DFT results

At the r2SCAN meta-GGA level, VFe14Ge (Pm-3m) shows a largest site-resolved magnetic moment of 2.73 μB, a μ_0M of 2.04 T and a magnitude of the spin polarisation of the Fermi-level density of states of 29 %. According to r2SCAN+rVV10, tin telluride (SnTe5) (P2/m, No. 10) has a net magnetic moment μ of 0.00 μB per atom. At the r2SCAN meta-GGA level, the (103) face of zirconium tantalum silicide (ZrTaSi) (Pnma, No. 62) shows a surface formation energy of 2.49 J/m2. At the r2SCAN+rVV10 level, scandium copper germanide (ScCuGe) (P-62m, No. 189) shows a calculated density of 6.29 g/cc, a ΔE vs. competing phases of -63 meV atom⁻¹, a cohesive energy (E_coh) of 4.86 eV atom⁻¹ and a DOS(E_F) of 0.15 per eV per atom. At the r2SCAN meta-GGA level, orthorhombic BaSi2 shows an elongation ratio of the Wulff shape of 1.015, a flatness of the equilibrium crystal shape of 1.02, a proportion of the equilibrium particle surface occupied by the dominant facet type of 26 %, a surface energy weighted by Wulff facet area fractions of 0.52 J/m2, a formation energy of a 5-nanometer particle of -0.335 eV atom⁻¹ and a particle sphericity from the Wulff construction of 0.95. At the r2SCAN meta-GGA level, Y2Ru2O7 (Fd-3m) (remark: the magnetic order is undecided) shows a net magnetic moment μ of 0.00 μB per atom. According to r2SCAN meta-GGA, luzonite-type Ga3InN4 has a calculated density of 6.39 g/cc, a ΔE vs. competing phases of 55 meV atom⁻¹ and a cohesive energy (E_coh) of 4.22 eV atom⁻¹. At the r2SCAN+rVV10 level, rubidium gallium selenide (Rb2Ga2Se3) (C2/m, No. 12) shows an atomic volume of 29.4 Å³ per atom. According to r2SCAN meta-GGA, the Th-Pd-Ga compound ThPdGa5 (P4/mmm, No. 123) has an atomic volume of 19.5 Å³ per atom. According to r2SCAN meta-GGA, silver chromium fluoride (Ag2CrF8) (P2_1/c, No. 14) has a G of 9 GPa and a Young's modulus E of 24 GPa. At the r2SCAN meta-GGA level, La3BeAlS7 (P63) shows a G of 33 GPa and a Young's modulus E of 83 GPa. At the r2SCAN+rVV10 level, the (010) surface of Pb5Bi4 (P21/m) shows a work function of 3.96 eV. According to r2SCANh, BiSn16Cd8Be8P31 (P1, No. 1) has a calculated bandgap of 1.45 eV. At the r2SCAN meta-GGA level, the cubic RhSi (110) surface (P2_13, No. 198) shows a work function of 5.07 eV. At the RPBE level, the (111) surface of Mg4Rh7As6 (Im-3m) shows an E_ad of H using RPBE of -0.26 eV, a RPBE adsorption energy of OH of -0.49 eV and a RPBE adsorption energy of H relative to that of OH of 0.23 eV. At the r2SCAN meta-GGA level, the (30-31) surface of Y3Tl (P63/mmc) shows a work function of 3.32 eV. At the HSE06 hybrid DFT level, Sr3Nb4O12 (Im-3) shows a calculated bandgap of 0.00 eV. According to a learned potential, in random cells that it relaxed and DFT didn't, barium strontium niobium oxide (Ba3SrNb2O9) (P6_3/m, No. 176) (pair: Ba Sr) has an ordering energy from a machine-learning potential, with cells relaxed by the potential rather than by DFT of 34 meV atom⁻¹. At the a fit to the RPA's screening (on r2SCAN's bands) level, cristobalite-type BAsO4 shows a screening parameter μ of 1.41 Å⁻¹. According to HSE06 hybrid DFT, Ni2Mo3O8 (P63mc) has a largest site-resolved magnetic moment of 1.71 μB, a μ_0M of 0.00 T and an energy of the lowest non-ferromagnetic order relative to the ferromagnetic state of -266 meV per magnetic atom. As measured, Ni2Mo3O8 (P63mc) has an ordered moment of 1.1 μB (hexagonal, polar honeycomb M2Mo3O8 type, single crystal, for Ni, 2 K, single-crystal neutron diffraction). At the r2SCAN meta-GGA level, calcium manganese germanide (CaMnGe) (P4/nmm, No. 129) shows a calculated bandgap of 0.11 eV. At the r2SCAN meta-GGA level, the Ca-Sc-Au compound CaSc2Au3 (P4/mmm, No. 123) shows a G of 33 GPa and a Young's modulus E of 87 GPa. According to HSE06 hybrid DFT, ZrTaO4 (P21/c) has a calculated smallest direct gap of 1.49 eV, a bandgap calculated with spin–orbit coupling (SOC) of 1.35 eV, a calculated density of 7.62 g/cc and a ΔE vs. competing phases of 53 meV atom⁻¹. According to the study of adsorption in BEEF-vdW (on RPBE's structures), the (001) face of hafnium zirconium nitride (HfZr4N6) (Cmcm, No. 63) has a standard deviation σ_BEEF of the binding energy of adsorbed CO of 0.18 eV.